DFT results

At the r2SCAN+rVV10 level, Zr₃TiAs₄ (Pm-3m) shows a density of 6.60 g/cm³, an energy above competing phases of 104 meV/atom, a cohesive energy of 5.57 eV/atom and a states at Fermi level of 0.60 per eV per atom.
According to r2SCAN, D022-TiGa₃ has a volume of 15 Å³ per atom. In experiments on it, the volume is 15.75 Å³/atom (diffraction).
According to r2SCAN, Cr3Si-type trimolybdenum silicide has a volume of 15 Å³ per atom. Experiment gives it a volume of 14.64 Å³/atom (diffraction).
According to r2SCAN+rVV10, CrBrCl (Cm) has a formation energy of -1.2 eV per atom.